At the r²SCAN level, Ru2CoSn (Fm-3m) shows a heat of formation of 0.10 eV per atom.
According to PBE, CsVMo$_{2}$O$_{8}$ (P$\bar{3}$m1) has a heat of formation of -2.16 eV per atom.
According to DD-r2SCANH with spin-orbit coupling, Rb2AuAlC6 (Pmm2) has a calculated VBM–CBM gap of 4.69 eV.
According to r²SCAN, Ba(N$_{3}$)$_{2}$ (P2$_{1}$/m) has a heat of formation of -0.23 eV per atom. Experiment gives it a formation enthalpy of -22.3 kJ/mol (298.15 K).
At the r²SCAN level, FePt$_{3}$ (I4/mmm) shows a maximum magnetic moment on an individual atom of 3.48 μB, a magnetization of 0.85 T, a magnitude of the spin polarisation P at the Fermi energy of 25 % and a ferromagnetic stabilization energy relative to the lowest competing magnetic order of 91 meV per magnetic atom. When Fe0.25Pt0.75 (alloy, Fm-3m) is measured, the saturation moment per atom is 0.94 μB (4.2 K, magnetization). When FePt3 (Cu3Au type, Pm-3m) is measured, the ordered moment is 3.3 μB (for Fe, atomically ordered, neutron diffraction).
At the PBE level, LiCrVF$_{6}$ (P4$_{2}$nm) shows a crystal density of 3.59 g/cm3, an E$_{compound}$ − E$_{competing}$ phases of 30 meV per atom and a cohesive energy of the solid of 4.71 eV per atom.
At the PBE level, Ni$_{9}$Ga (P$\bar{1}$) shows a rigidity modulus of 83 GPa and an elastic modulus of 218 GPa.
At the r²SCAN level, TaCo$_{3}$ (P6$_{3}$/mmc) shows a magnitude of the spin polarisation P at the Fermi energy of 90 %.
According to PBE, WCr2MnB4 (Imm2) (no spin) has a crystal density of 9.03 g/cm3, a cohesive energy of the solid of 6.12 eV per atom and an electronic DOS g(E$_{F}$) of 0.93 per eV per atom.
At the r2SCAN+rVV10 level, KSbS$_{2}$ (Cc) shows a cell volume per atom of 29.7 Å^3/atom.
At the r2SCAN+rVV10 level, Pb$_{3}$Zn$_{3}$(TeO$_{6}$)(PO$_{4}$)$_{2}$ (P321) shows a heat of formation of -1.87 eV per atom.
At the r²SCAN level, MgSnN2 (P4/mmm) (no spin) shows a cell volume per atom of 11.0 Å^3/atom.
According to PBE linear response, Monte Carlo, LiNiPd$_{2}$ (Cmmm) (transition: Curie) has a linear-response Curie temperature T$_{C}$ of 160 K.
At the r²SCAN level, SrNi$_{4}$Si$_{4}$ (P4$_{2}$/nmc) shows a heat of formation of -0.48 eV per atom.
At the PBE level, LaCrS3 (Pnma) shows a heat of formation of -1.45 eV per atom.
At the r2SCAN+D4 level, BiO$_{2}$ (C2/c) shows a cell volume per atom of 14.2 Å^3/atom. Experiment gives it a volume of 13.98 Å³/atom (diffraction).
At the PBE+U fit to orders level, Nb2V2O7F5 (P1) (transition: Curie) shows a Weiss constant from a fit to ordered spin states of -1 K.
According to r2SCAN+rVV10, Cs$_{2}$O (Pbcn) has a magnetic moment of 0.00 μB/atom.
At the r2SCAN+rVV10 level, PdSe2Br6 (P-1) shows a cell volume per atom of 30.1 Å^3/atom.
At the PBEsol against the same structure level, NiAl (P2$_{1}$3) (compare: structure) shows a PBEsol total energy minus that of the lower structure in the attempt's report of 29 meV per atom.
According to r2SCAN+D4, Pt$_{2}$C$_{2}$O$_{2}$Cl$_{3}$ (P$\bar{1}$) has a crystal density of 5.03 g/cm3 and an E$_{compound}$ − E$_{competing}$ phases of 77 meV per atom.
According to PBE, Co$_{2}$C (P4$_{2}$/mnm) has a cell volume per atom of 9.3 Å^3/atom. In experiments on Co2C (Pnnm), the volume is 9.38 Å³/atom (diffraction).
According to r2SCAN+rVV10, Hf$_{2}$TiNbTe$_{2}$ (P4mm) has a heat of formation of -0.54 eV per atom.
At the r²SCAN level, SrCaPb (Pnma) shows a cell volume per atom of 35.7 Å^3/atom. When it is measured, the volume is 35.84 Å³/atom (diffraction).